Calculated properties

## Ni3Ga intermetallic, (111)-oriented film, ~8 Å thick, outermost Ga replaced by Al
PBEsol results
net moment: 0.19 μB per atom

## Ge2Sc2Te5 (space group P-3m1), neutral Ge-on-Te antisite defect (next to 3 Sc), supercell size: 36 atoms
HSE06 results
remark: doubtful
computed widest gap near the Fermi level: 0.480 eV

## AgTaS3 (silver tantalum sulfide) (space group Cmcm), neutral Ta vacancy, supercell size: 30 atoms
PBEsol results
density of states within about 0.4 eV of the Fermi level: 0.323 states/eV per atom

## rock-salt TiN (space group Fm-3m)
MS2 results
density of states within about 0.2 eV of the Fermi level: 0.406 states/eV per atom
mean Fermi velocity: 7.385 10⁵ m/s

## Pb3SSe2 (space group Immm), (010) surface, slab thickness = 12.1 Å
PBEsol results
electron affinity: 3.54 eV

## CoIr intermetallic (space group P4/mmm)
PBEsol results
volume: 12.2 Å³ per atom

## ordered AlP0.2As0.6Sb0.2 (space group R3m), neutral As vacancy (site 1 of 3), 70-atom supercell, referenced to the pure elements
PBEsol results
remark: doubtful
defect formation energy: 4.01 eV

## WHfS2Te2 (space group P-6m2), Cl substitutional on Te, sublattice concentration 1/8
PBE results
density of states within about 0.4 eV of the Fermi level: 0.383 states/eV per atom

## α-quartz SiO2 (space group P3221), (0001) surface, slab thickness = 7.3 Å
r²SCAN+D3(BJ) results
remark: doubtful: it includes the strain energy of another functional's geometry
surface energy: 2.68 J/m²
observed: SiO2 (quartz, P3121): mean surface energy 0.78 J/m² (powder)

## FeCoPt (space group Imm2), (100) surface, 6.6 Å film
PBEsol results
work function: 4.62 eV

## Li5Al4 (space group P-3m1), (11-20) surface, 6.7 Å film
SevenNet-0 (machine-learned potential) results
surface energy: 0.73 J/m²

## MoSeTe (space group P-3m1), atomically thin sheet, 3 layers thick
PBE+D3(BJ) results
remark: doubtful
ionization potential: 4.83 eV

## wurtzite Si0.5Ge0.5 (space group P63mc), neutral Ar in an interstitial position, silicon-rich, 36 atoms/cell
r²SCAN results
defect formation energy: 4.63 eV

## NbMoN2 (niobium molybdenum nitride) (space group P-6m2), (11-20) surface, slab thickness = 7.4 Å
AM05 results
remark: doubtful: it includes the strain energy of another functional's geometry
surface energy: 2.08 J/m²

## InGaZnO4 (space group R3m)
RPBE results
computed widest gap near the Fermi level: 1.163 eV
computed gap between filled and empty levels: 1.163 eV
observed: InGaZnO4 (R-3m): band gap 3.5 eV (single crystal)

## PtCuAl4 (space group R-3m)
PBEsol results
density of states within about 0.4 eV of the Fermi level: 0.349 states/eV per atom

## MgScSe2I (space group I-4m2), (100) surface, slab thickness = 4.3 Å
PBEsol results
surface energy: 0.20 J/m²

## SrSO3 (space group P21/m), (010) surface, slab thickness = 10.5 Å
vdW-DF2 results
electron affinity: 2.53 eV

## WMo2 intermetallic (space group P-3m1), Zr substitutional on W, sublattice concentration 1/9
PET-MAD-S 1.6 (machine-learned potential) results
substitution energy: -0.04 eV

## B4PN3 (space group P-43m)
PET-OMAD-S (machine-learned potential) results
volume: 7.3 Å³ per atom

## Co3Al8 intermetallic (space group C2/m), (100) surface, slab thickness = 12.1 Å
r²SCAN results
density of states within about 0.2 eV of the Fermi level: 0.340 states/eV per atom

## orthorhombic MoGe2, (001) surface, slab thickness = 17.1 Å
PW91 results
work function: 3.70 eV

## antiferrodistortive SrTiO3, Br substitutional on O (4-fold site), 4.17% Br substitution
LDA+U results
computed widest gap near the Fermi level: 2.221 eV
computed gap between filled and empty levels: 0.000 eV
observed: undoped SrTiO3 (perovskite, I4/mcm): band gap 3.26 eV (single crystal, 3 K, optical absorption)

## ordered In0.5Al0.5P0.5As0.5 (space group P3m1), neutral In vacancy, supercell size: 36 atoms
HSE06+D3(BJ) results
computed widest gap near the Fermi level: 0.753 eV
computed gap between filled and empty levels: 0.000 eV
largest spin moment on one atom: 0.127 μB